Relaxed structures from a DFT study of As on Ge's site in GeSe (Pnma)

They can include metastable forms and reference structures, such as a clean host or a free molecule. Learned potentials proposed many of the starting structures, and made any amorphous part.

A periodic cell (AsGe23Se24, charge +1), relaxed in r2SCAN+rVV10 with forces of up to 0.14 eV/Å left:
48
Lattice="0 -3.7969 -9.0978 0 -11.3908 0 -10.9665 0 -4.5489" pbc="T T T"
Ge -9.666 -6.596 -13.045
Se -9.36 -12.263 -11.74
Se -9.285 -8.552 -11.464
Se -9.291 -4.778 -11.273
Ge -6.851 -12.294 -10.909
Ge -6.816 -8.534 -10.784
Ge -6.8 -4.787 -10.695
Ge -1.393 -12.323 -9.601
Ge -1.384 -8.544 -9.624
Ge -1.408 -4.765 -9.56
Se -7.267 -10.471 -9.192
Se -7.175 -2.757 -9.189
Ge -9.734 -6.26 -9.129
Se -3.825 -12.367 -9.01
Se -3.845 -8.57 -9.016
Se -7.253 -6.754 -9.001
Se -3.89 -4.781 -9.011
Ge -9.663 -2.722 -8.644
Ge -9.71 -10.4 -8.41
Ge -4.134 -10.476 -7.328
Ge -4.165 -6.687 -7.345
Ge -4.192 -2.878 -7.324
Se -9.407 -4.691 -7.105
Se -9.319 -12.325 -6.827
Se -1.671 -10.428 -6.72
Se -1.694 -6.656 -6.728
Se -1.711 -2.842 -6.746
Se -9.15 -8.608 -6.593
Ge -6.884 -4.639 -6.437
Ge -6.817 -12.347 -6.303
Ge -6.537 -8.469 -6.168
Ge -1.404 -12.335 -5.054
Ge -1.384 -4.724 -5.072
Ge -1.37 -8.532 -5.034
Se -7.033 -6.486 -4.661
Se -7.207 -2.845 -4.656
Se -3.867 -12.351 -4.458
Se -7.07 -10.491 -4.487
As -9.442 -10.016 -4.536
Se -3.814 -4.776 -4.478
Se -3.863 -8.592 -4.448
Ge -9.529 -6.458 -4.23
Ge -4.185 -6.67 -2.784
Ge -4.201 -2.898 -2.799
Ge -4.146 -10.488 -2.749
Se -1.676 -10.455 -2.16
Se -1.704 -6.661 -2.2
Se -1.727 -2.835 -2.17
